Calculations on Fe₄MgLiP₄ (P3̄m1) with r2SCAN yield an enthalpy of formation of -0.40 eV per atom.
With r2SCAN, we obtain for alpha-zinc metaphosphate a crystal density of 3.63 g/cc, an E_hull (compound itself excluded from the hull) of -37 meV per atom and an atomization energy per atom of 5.03 eV per atom. Measurements on ZnP2O6 (amorphous) find a density of 2.88 g/cm³ (melt-quenched glass).
Calculations on Pd₂La (P6/mmm) with PBE yield a crystal density of 8.49 g/cc, an atomization energy per atom of 4.63 eV per atom and an electronic density of states at the Fermi level N(EF) of 0.60 per eV per atom.
With r²SCAN+rVV10, we obtain for TlI (thallium(I) iodide) (I4/mmm) a net spin moment of 0.00 Bohr magnetons per atom.
Calculations on Ge impurity in strained Si(001) under Sb (ε = −3%, Δμ_Sb = −0.31 eV) with VASP (PBE) yield a surface energy per unit area of 0.683 J/m2, a surface-clearing potential of -0.811 eV, a phase-boundary distance of 0.50 eV and a ΔE (segregation) of -0.104 eV.
Calculations on Be₄SbTe₂I (I4̄2m) with HSE06 yield a calculated E_gap of 2.22 eV.
Calculations on LiZnVS4 (I-4) with r²SCAN+rVV10 yield a V/N of 21.6 A^3/atom.
Calculations on interstitial H in Sr4Al5 (P-3m1) with r2SCAN yield an E_bind (single H interstitial) of 0.47 eV, an effective volume of one added hydrogen atom of -4.0 Å^3 and a change in total magnetization of the cell upon insertion of one H atom of 0.00 Bohr magnetons.
With r2SCAN, we obtain for LuOsSi (Pnma) an enthalpy of formation of -0.77 eV per atom.
Calculations on AlO(OH) (aluminium oxyhydroxide) (Pmn2₁) with r²SCAN+rVV10 yield an electron Fröhlich coupling constant α of 1.57, a large electron polaron binding energy of 186.8 meV, a static dielectric constant ε0 in the Fröhlich polaron model of 9.2 and a mode-averaged longitudinal polar-optical phonon energy of 116 meV.
Calculations on delafossite AgCoO2 (R-3m) with r²SCAN+rVV10 yield an enthalpy of formation of -1.04 eV per atom.
Calculations on UAu4Cd2 (I4/mmm) with r2SCAN yield a net spin moment of 0.00 Bohr magnetons per atom.
Calculations on AlTaO₄ (aluminium tantalate) (C2/m) with HSE06 yield a calculated minimum direct energy gap of 6.11 eV.
Calculations on K₄CaC₃N₆ (R3̄m) with r²SCAN+U, at the ground state's structure yield a predicted position of the Eu(II) 5d state below the host CB edge of 0.15 eV.
With HSE06, we obtain for Nb3Os2CuSn3 (Cc) a calculated minimum direct energy gap of 0.94 eV.
Calculations on TaC electrode on a HfO₂/SiO₂ bilayer (2.75 nm/0.5 nm) with an oxygen plane containing 3 nitrogen and a contact plane containing 1 niobium and 3 ruthenium with Tsu-Esaki tunnelling with the PBEsol/HSE06 barrier and PBEsol band mass yield a log10 of the gate leakage current density of -7.60 A/cm².
Calculations on TlGaF6 (R-3) with r²SCAN+rVV10 yield an enthalpy of formation of -2.48 eV per atom.
Calculations on CdAl2Te4 (P3m1) with vdW-DF3-opt2 yield a net spin moment of 0.00 Bohr magnetons per atom.
With r2SCAN, we obtain for Ni₂HfMg₂ (I4mm) an enthalpy of formation of -0.25 eV per atom.
With VASP (PBEsol with hybrid band edges), we obtain for GaSb with 10^19.95 zinc dopant atoms per cubic centimetre, synthesized at 700 °C with the anion share set to 1 a log10 of the hole concentration in cm⁻³ of 19.95, an EA − EV of 0.0107 eV, a log10 of the solubility limit in cm⁻³ of 20.52 and a chemical-potential supersaturation of -0.336 eV.
Calculations on Ir₅Ni₃ (P4̄m2) with r2SCAN yield a V/N of 12.9 A^3/atom.
With r2SCAN, we obtain for ThUPt3Au (P-4m2) a maximum local moment m_max of 2.17 Bohr magnetons, a saturation magnetization of 0.00 T, a modulus of the electron spin polarization P(EF) of 0.0 % and an energy gain of the FM state over the most stable alternative spin configuration of -97 meV per magnetic atom.
With r2SCAN, we obtain for ZrYSi₂ (Pmn2₁) an enthalpy of formation of -0.90 eV per atom.
With r2SCAN, we obtain for rock-salt yttrium monoselenide (Fm3̄m) a V/N of 23.9 A^3/atom. When it is measured, the volume is 23.76 Å³/atom (diffraction).